Compound	Symmetry	System	Method	Remark	Result	experimental value
β-Li3AsO4	-	[001] axis strained uniaxially by -1.2%	optB88-vdW	doubtful	hole effective mass m_h* harmonically averaged over directions 2.889 m_e	-
ordered RbCaCl2.5Br0.5	Cmmm	-	rev-vdW-DF2	doubtful	hole effective mass m_h* harmonically averaged over directions 1.649 m_e	-
C1 O2	P6222	P = 6 GPa	r²SCAN	doubtful	hole effective mass m_h* harmonically averaged over directions 1.646 m_e	-
2H-WS2	P63/mmc	+3% biaxial strain in the (0001) plane, other dimensions held	GFN1-xTB (tight binding)	-	hole effective mass m_h* harmonically averaged over directions 0.597 m_e; energy relative to the unstrained structure 22.08 meV per atom; mean in-plane stress σ_∥ (positive = tensile) 6.512 GPa	WS2 (single-layer 2H, P63/mmc): hole mass 0.45 m_e (monolayer, doped, 85 K, ARPES)
ordered BaZr0.5Ti0.5O3	Amm2	biaxially strained by +1.5% in the (001) plane	GGA-PBE	-	hole effective mass m_h* harmonically averaged over directions 1.302 m_e	-
ordered Na0.5Li0.5AsSe2	Cm	[010] axis strained uniaxially by -2%	LDA	doubtful	hole effective mass m_h* harmonically averaged over directions 0.419 m_e	-
ordered GeS0.25Se0.75	Pmc21	[100] axis strained uniaxially by -3%	LDA	doubtful	hole effective mass m_h* harmonically averaged over directions 0.376 m_e	-
TiSn3S8 (titanium tin sulfide)	-	2D form	rSCAN	-	hole effective mass m_h* harmonically averaged over directions 0.345 m_e	-
YInN2 (yttrium indium nitride)	R-3m	-	GGA-PBE	-	hole effective mass m_h* harmonically averaged over directions 0.650 m_e	-
Sc4In3GaN8	Pm	-	mBJ	-	hole effective mass m_h* harmonically averaged over directions 0.585 m_e	-
BiBr3	P-31m	-	r²SCAN+rVV10	-	hole effective mass m_h* harmonically averaged over directions 1.212 m_e	-
ordered Ca0.5Sr0.5TiO3	Pmm2	-	GGA-PBE	doubtful	hole effective mass m_h* harmonically averaged over directions 1.337 m_e	-
h-BN	P63/mmc	-	LDA	doubtful	hole effective mass m_h* harmonically averaged over directions 1.108 m_e	-
GeSi3O8	Cmmm	-	WC	-	hole effective mass m_h* harmonically averaged over directions 1.323 m_e	-
ordered ScAl0.5Ga0.5O3	Cm	P = 12 GPa	GGA-PBEsol	doubtful	hole effective mass m_h* harmonically averaged over directions 1.378 m_e	-
B1 SrSe	-	[001] axis strained by +2.4%, remaining dimensions unchanged	GGA-PBEsol	-	hole effective mass m_h* harmonically averaged over directions 0.408 m_e; energy relative to the unstrained structure 4.993 meV per atom; stress along the uniaxial loading direction (positive for tension) 2.196 GPa	-
ordered SrHf0.5Zr0.5O3	P4/mmm	-	GGA-PBE	doubtful	hole effective mass m_h* harmonically averaged over directions 1.244 m_e	-
monoclinic SrC2	-	[001] axis strained uniaxially by -2%	GGA-PBE	doubtful	hole effective mass m_h* harmonically averaged over directions 3.277 m_e	-
Hf3 O8 Si1	Immm	biaxially strained by -2.25% in the (100) plane	r²SCAN	-	hole effective mass m_h* harmonically averaged over directions 1.658 m_e; energy relative to the unstrained structure 16.26 meV per atom; mean in-plane stress σ_∥ (positive = tensile) -10.35 GPa	-
ordered Ge0.2Si0.8C	I-4m2	biaxially strained by +1.6% in the (001) plane	GGA-PBE	doubtful	hole effective mass m_h* harmonically averaged over directions 0.545 m_e	-
InGaO3 (indium gallium oxide)	Cm	biaxially strained by -3% in the (100) plane	GGA-PBE	doubtful	hole effective mass m_h* harmonically averaged over directions 2.333 m_e	-
SbNbC2	-	sheet, +1.2% uniaxial strain in its plane, at right angles to a shortest lattice vector	LDA	-	hole effective mass m_h* harmonically averaged over directions 0.662 m_e	-
Ge3Cl8	P21/c	-	rev-vdW-DF2	-	hole effective mass m_h* harmonically averaged over directions 1.488 m_e	-
LaScTa2O8 (lanthanum scandium tantalum oxide)	Cm	-	GGA-PBE	-	hole effective mass m_h* harmonically averaged over directions 4.133 m_e	-